DFT results

crystal; symmetry; theory; volume [Å³ per atom]; observed
Hf2Cu; Fd-3m; RPBE; 21.5; Hf2Cu (I4/mmm): volume = 18.64 Å³/atom (diffraction)